DFT results

Compound & Symmetry & Case & Functional & Remark & Result & measured \\
\hline
tantalum niobium vanadium oxide (Ta2NbVO10) & No. 6 & uniaxial [100] strain of +1% & r2SCAN & - & volume 13.5 Å³/atom & - \\
InAlAsN & No. 25 & (001) plane strained biaxially by -1.5% & PBE & doubtful: the k-mesh, or the interpolation on it, may be too coarse & density of states within about 0.2 eV of the Fermi level 0.269 states/eV per atom & - \\
GePN3 & No. 38 & - & PBE & doubtful: it includes the strain energy of another functional's geometry & formation energy -0.11 eV/atom & - \\
HfTi4V2N7 & R3m & - & PBE & - & density of states within about 0.4 eV of the Fermi level 0.533 states/eV per atom & - \\
ordered Cd0.25Zn0.75S & No. 156 & uniaxial [0001] strain of +0.8% & PBE & - & lowest optical phonon at the zone centre (negative if imaginary) 43.22 cm⁻¹; mean electronic relative permittivity 5.989 & - \\
MgO & Fm-3m & +3% biaxial strain in the (111) plane & PBEsol & - & calculated smallest direct gap 3.987 eV & unstrained MgO (magnesia, Fm-3m): band gap = 7.8 eV \\
Nb2AlC MAX phase & - & - & PET-OMat-S (machine-learned potential) & - & formation energy -0.53 eV/atom & - \\
tin sulfide (SnS) & - & 2D slab & r2SCAN & doubtful: it relaxed to a cell whose proportions differ from the given one's by over 8% & ionization potential 5.03 eV & - \\
C15 ZrMo2 & - & uniaxial [110] strain of -1.6% & r2SCAN & - & volume 18.2 Å³/atom & unstrained ZrMo2 (Fd-3m): volume = 18.15 Å³/atom (diffraction) \\
LiFeO2 & P63mc & +1.5% biaxial strain in the (0001) plane, other dimensions held & PBE & not the ground state & magnetic moment 1.21 μB/atom & - \\
Mn2PCl & No. 166 & - & PBE & - & magnetic moment 0.00 μB/atom & - \\
As2O3 & No. 164 & - & AM05 & - & calculated band gap 0.75 eV & As2O3 (phase not stated): band gap = 4.0 eV \\